r2SCAN+U gives aluminium orthovanadate (No. 2) a calculated direct gap E_g^dir of 3.54 eV.
HSE06 gives Ba2GaTaO6 (P-3m1) a calculated direct gap E_g^dir of 5.28 eV and a calculated band gap with SOC of 5.25 eV.
r2SCAN gives the (010) surface of ScGa3N4 (Pmn21) a surface energy γ of 1.68 J/m^2.
r2SCAN predicts that Pd13MgCa2Si2 (No. 99) has a V/N of 16.1 Å3/atom.
r2SCAN+rVV10 gives a (001) slab of Al2GaIr4NaGe (No. 129) a workfunction of 2.73 eV.
r2SCAN gives AlReW4Si4 (No. 129) a bulk modulus B of 252 GPa.
r2SCAN+rVV10 predicts that Sn2Zn7Na2As8 (No. 137) has a calculated energy gap of 0.12 eV.
HSE06 predicts that caesium hydroxide (No. 36) has a calculated direct gap E_g^dir of 5.42 eV and a calculated band gap with SOC of 5.41 eV.
r2SCAN predicts that Al9Co2Nb8 (No. 187) has a magnetic moment of 0.00 μ_B/atom.
r2SCAN gives Be10Li22O21 (No. 5) an E_form of -2.34 eV per atom.
evGW0 gives double perovskite barium indium niobate a calculated energy gap of 5.75 eV.
r2SCAN gives ordered LaIn0.5Al0.5O3 (No. 14) a D_calc of 6.85 g/cm³, a decomposition energy (negative if stable) of 37 meV per atom and a cohesion energy of 6.26 eV per atom.
r2SCAN gives NiMg15Si16As32 (No. 3) a shear elastic modulus of 32 GPa and a Young modulus of 84 GPa.
r2SCAN predicts that a (10-12) slab of tantalum(IV) carbide (No. 194) has a surface energy γ of 2.68 J/m^2. Measurements on TaC (phase not stated) find a mean surface energy of 1.29 J/m² (1373 K).
r2SCAN predicts that RhCoMnSb (No. 216) has a largest atomic magnetic moment of 3.88 μ_B, a saturation magnetisation μ_0M_s of 1.19 T, a spin polarization ratio at the Fermi energy (absolute value) of 100 % and an energy change from FM to the most stable non-FM ordering of 190 meV per magnetic atom. Experiment gives RhCoMnSb (alloy, F-43m) a saturation moment per atom of 1.375 μB (5 K, SQUID magnetometry).
r2SCAN+rVV10 gives SnNb2Ta (No. 129) an E_form of -0.01 eV per atom.